First-principles data

With PET-MAD-S 1.6 (machine-learned potential), we obtain for Y3Pt2Ga9 (Immm) (+1% isotropic strain within the (100) plane) (remark: doubtful: the cell isn't fully relaxed) a volume of 18.4 Å³/atom.

Calculations on GaAlO3 (R3c) (+2.4% isotropic strain within the (0001) plane) with PBE0@PBE yield a calculated smallest direct gap of 5.870 eV. Experimentally, GaAlO3 (alloy, R-3c) has a band gap of 6.45 eV (film, XPS energy-loss onset).

With PBE+D3(BJ), we obtain for AlB3P4 (Imm2) (at 2 GPa) a volume of 15.8 Å³/atom.

Calculations on Co3PdSi4 (R3) (using the Co3NiSi4 cell parameters) with PBEsol yield a mean distance to the nearest neighbour of 2.294 Å and a mean distance from the Pd site to its 13 nearest neighbours of 2.541 Å.